Computed values

With DFT (PBEsol), we obtain for a neutral V_N center in γ-Ge3N4 (28-atom cell) a mean outward displacement of first-shell atoms from the defect site of 0.001 angstrom and a largest displacement magnitude among host-lattice atoms of 0.144 angstrom. With hybrid DFT (HSE06), we obtain for a neutral V_S center (site 2 of 2) in a sheet of Hf3S4Se2 (27-atom cell) a computed largest gap near EF of 1.404 eV and a computed electronic gap between occupied and empty levels of 0.192 eV. Calculations on a neutral B_Co center (14-fold site) in τ-Ti3Co20B6 (29-atom cell) with DFT (PBE) (remark: doubtful) yield a net magnetic moment of the simulation cell (spin only) of 15.04 Bohr magnetons. With DFT (PBEsol), we obtain for the GaAlNAs(11-20) surface in P3m1 (7.1 Å film) a valence band maximum below the vacuum level of 5.00 eV. Calculations on the Pd3PtTe4(10-10) surface in P-3m1 (7.2 Å film) with DFT (PBE) yield a vacuum work function of 4.65 eV. With PBE+D4, we obtain for the In2O3(110) surface in C2/m (12.7 Å film) an electron affinity of 4.96 eV. When In2O3 (Ia-3) is measured, the electron affinity is 4.5 eV. With DFT (LDA), we obtain for the Ge2SiC(100) surface in Pmn21 (9.3 Å film) a vacuum work function of 4.53 eV. With PBE+D3(BJ), we obtain for a sheet of 2H-VS2 in P63/mmc (4 layers) an electronic density of states near the Fermi level (within about 0.2 eV) of 0.398 states/eV per atom, a spin polarization P close to the Fermi level of -28.33 % and a maximum site-projected spin moment of 0.775 Bohr magnetons. With PBE+D3(BJ), we obtain for a sheet of SbAsP2 in P1 (3 layers) a mean nearest-neighbor separation of 2.427 angstrom, a thickness between the outermost atoms of 13.69 angstrom and an average spacing between neighboring layers of 5.486 angstrom. Calculations on Fe4AsP in P4mm with DFT (PBE) (remark: not the ground state) yield an electronic density of states near the Fermi level (within about 0.4 eV) of 0.967 states/eV per atom, a spin polarization P close to the Fermi level of -55.79 % and a maximum site-projected spin moment of 2.365 Bohr magnetons. With DFT (PBEsol), we obtain for ZrAs2 in Pnma a formation energy of -0.92 eV/atom. With RPBE, we obtain for the (001) surface of PdSeS in P21/c (11.4 Å film) a computed electronic band gap of 0.00 eV. Measurements on bulk PdSeS (alloy, Pbca) find a band gap of 0.65 eV. With MS2, we obtain for a Cl_O center (site 2 of 2) in GaAlO3 in R3 (1 in 24) (remark: doubtful: it includes the strain energy of another functional's geometry) a substitution energy of 6.05 eV. With DFT (r2SCAN), we obtain for a neutral In_Ga center in ordered In0.25Ga0.25Al0.5N in Pm (32-atom cell) a mean outward displacement of first-shell atoms from the defect site of 0.154 angstrom and a largest displacement magnitude among host-lattice atoms of 0.162 angstrom. With PET-OMat-S (machine-learned potential), we obtain for ordered Hf0.8Zr0.2N in I4/mmm a formation energy of -1.81 eV/atom. Calculations on the Pb2PF(11-20) surface in R-3m (6.2 Å film) with DFT (LDA) yield a vacuum work function of 4.53 eV. With hybrid DFT (HSE06), we obtain for N substituting for O in WO3 in Pm-3m (16.7% N) a computed electronic gap between occupied and empty levels of 0.000 eV, a net magnetic moment of the simulation cell (spin only) of 1 Bohr magnetons and a maximum site-projected spin moment of 0.715 Bohr magnetons. With DFT (r2SCAN), we obtain for the Ta2MoCo9(0001) surface in R-3m (6.1 Å film) an electronic density of states near the Fermi level (within about 0.2 eV) of 1.191 states/eV per atom. With DFT (LDA), we obtain for the (010) surface of GeSi5 in Imm2 (11.7 Å film, hydrogen-capped) a valence band maximum below the vacuum level of 4.68 eV. Calculations on the (100) surface of Sr2Ca2Bi2O in Imm2 (9.6 Å film) with PBE+D3 (remark: doubtful: it includes the strain energy of another functional's geometry) yield an E_surf of 0.94 J/m². With DFT (PBE), we obtain for the GePb2(100) surface in I-4m2 (7.0 Å film) an electronic density of states near the Fermi level (within about 0.2 eV) of 0.265 states/eV per atom. Calculations on a two-dimensional crystal of ZrSnS2Se2 with DFT (PBEsol) (remark: doubtful) yield a vacuum work function of 5.93 eV. Calculations on ordered Mg0.6Zn0.4O in R-3m with HSE03 yield a computed largest gap near EF of 4.020 eV and a computed electronic gap between occupied and empty levels of 4.020 eV. With DFT (PBE), we obtain for a Ga_Si center in GeSi2O6 in C2 (12.5% Ga) a net magnetic moment of the simulation cell (spin only) of 1 Bohr magnetons and a maximum site-projected spin moment of 0.147 Bohr magnetons. With WC, we obtain for the ordered NbAs0.5P0.5(010) surface in Pc (4.8 Å film) (remark: doubtful: it includes the strain energy of another functional's geometry) an E_surf of 1.92 J/m². With SevenNet-0 (machine-learned potential), we obtain for the Ge2N2O(010) surface in Cc (8.1 Å film) an E_surf of 1.33 J/m². With DFT (LDA), we obtain for the GaAlNP(11-20) surface in P3m1 (5.3 Å film) a computed direct gap Eg,dir of 1.177 eV. With DFT (PBE), we obtain for SC16 GaAs in Pa-3 an atomic volume of 22.1 Å³ per atom. In the lab, GaAs (F-43m) shows a volume of 22.59 Å³/atom (diffraction). With DFT (r2SCAN), we obtain for the (110) surface of CoNiGeSi in Pmm2 (8.9 Å film) an E_surf of 1.09 J/m². Calculations on the Ti2CrN3(110) surface in I4/mmm (8.4 Å film) with DFT (LDA) yield an electronic density of states near the Fermi level (within about 0.2 eV) of 0.308 states/eV per atom, a spin polarization P close to the Fermi level of -1.16 % and a maximum site-projected spin moment of 3.187 Bohr magnetons. Calculations on a neutral C vacancy in Si2CGe in P-4m2 (32-atom cell, from the pure elements) with DFT (PBE) (remark: doubtful: it includes the strain energy of another functional's geometry) yield a defect formation energy of 0.17 eV. Calculations on a Bi_Sn center (site 1 of 2) in ordered Sn0.5Ge0.25Si0.25O2 in Cmm2 (1 in 8) with PBE+D3(BJ) (remark: doubtful: the moment doesn't fit the electron count, so bands are partly filled on this k-mesh) yield a net magnetic moment of the simulation cell (spin only) of 0.594 Bohr magnetons and a maximum site-projected spin moment of 0.215 Bohr magnetons.